First-principles data

the yttrium copper telluride Y2CuTe (space group Cmcm, No. 63) was studied in HSE06, where its calculated band gap equals 0.00 eV.

CdCu2S2SnTe2 (space group C2, No. 5) was studied in HSE06, where its calculated band gap equals 0.91 eV.

MgSb2O6 (space group P42/mnm) was studied in HSE06, where its calculated band gap equals 3.30 eV. Experiment gives it a band gap of 4.05 eV (powder, UV-vis diffuse reflectance).

AlInS2Se (space group P61, No. 169) was studied in HSE06, where its calculated band gap equals 2.92 eV.

Within r2SCAN, intermetallic CoPd (space group Cmcm, No. 63) is found to have a calculated band gap of 0.00 eV. In experiments on Pd0.5Co0.5 (alloy), the band gap is 0 eV (metallic, no gap).

BiClTe (space group P63mc, No. 186) was studied in HSE06, where its calculated band gap equals 1.81 eV. Measurements on BiClTe (P63mc) find a band gap of 0.77 eV (an absorption edge that doping may raise slightly, at 5 K, by infrared transmission, on thin flakes).

ClSb2Se (space group R-3m, No. 166) was studied in HSE06, where its calculated band gap equals 0.21 eV.

Ba3O9Te2 (space group R-3c, No. 167) was studied in HSE06, where its calculated band gap equals 4.54 eV.

BaMn2O4 (space group Pbcm) was studied in r2SCAN+U, where its calculated band gap equals 2.57 eV.

Within HSE06, the scandium indium sulfide ScInS3 (space group R3c, No. 161) is found to have a calculated band gap of 2.73 eV.

Within HSE06, O8SiZr3 (space group I-42m, No. 121) is found to have a calculated band gap of 5.67 eV.

the copper germanide Cu5Ge (space group P-62m, No. 189) was studied in r2SCAN, where its calculated band gap equals 0.00 eV.

In5GeSb3Te (space group P1) was studied in HSE06, where its calculated band gap equals 0.39 eV.

Within HSE06, As4BeHgSi2 (space group I-4, No. 82) is found to have a calculated band gap of 1.69 eV.

the titanium molybdenum nitride TiMoN2 (space group P-6m2, No. 187) (non-spin-polarized) was studied in r2SCANh, where its calculated band gap equals 0.00 eV.

the zirconium tin oxide Zr3SnO8 (space group P-43m, No. 215) was studied in HSE06, where its calculated band gap equals 5.82 eV.